- Lu$_{2}$Cr$_{2}$O$_{7}$ in I4$_{1}$/amd: DFT (r2SCAN) maximum local spin moment 2.100 Bohr magnetons
- Mg$_{3}$H$_{4}$Se$_{5}$ in P$\bar{3}$m1, pressure: 4 GPa: PET-OMat-S+D3(BJ) (machine-learned potential) average volume per atom 16 Å3/atom
- CdSc$_{2}$S$_{4}$ in I$\bar{4}$: DFT-PBE electron band mass 0.81 m₀
- beta-Ge$_{3}$N$_{4}$: DFT-PBE average volume per atom 13 Å3/atom
- BiSb$_{3}$Se$_{3}$Te$_{3}$ in R3m, +1.6% strain along the [100] axis, no transverse cell relaxation: PBE+D3(BJ) calculated E$_{g}$ 0.2 eV
- Sc2TiAlO6 in P4/mmm: SevenNet-l3i5 (machine-learned potential) isotropic shear modulus μ (Hill approximation) 81.93 GPa, Young's modulus (Voigt–Reuss–Hill average) 215.3 GPa, elastic stiffness c11 306.3 GPa, elastic stiffness c12 161.3 GPa, elastic stiffness c13 114.4 GPa, elastic stiffness c33 343.0 GPa
- L10 NiPt, in the ferromagnetic phase: DFT (r2SCAN) N(E) within ~0.4 eV of E$_{F}$ 1.028 states/eV per atom, spin polarization ratio near the Fermi energy -57.17 %, maximum local spin moment 0.877 Bohr magnetons; vs lab value: Ni0.5Pt0.5 (alloy, Fm-3m): ordered moment = 0.28 μB (for Ni, magnetic diffuse neutron scattering)
- CsNaMnH6 in F-43m: SCAN total magnetic moment per atom 0.3 μB per atom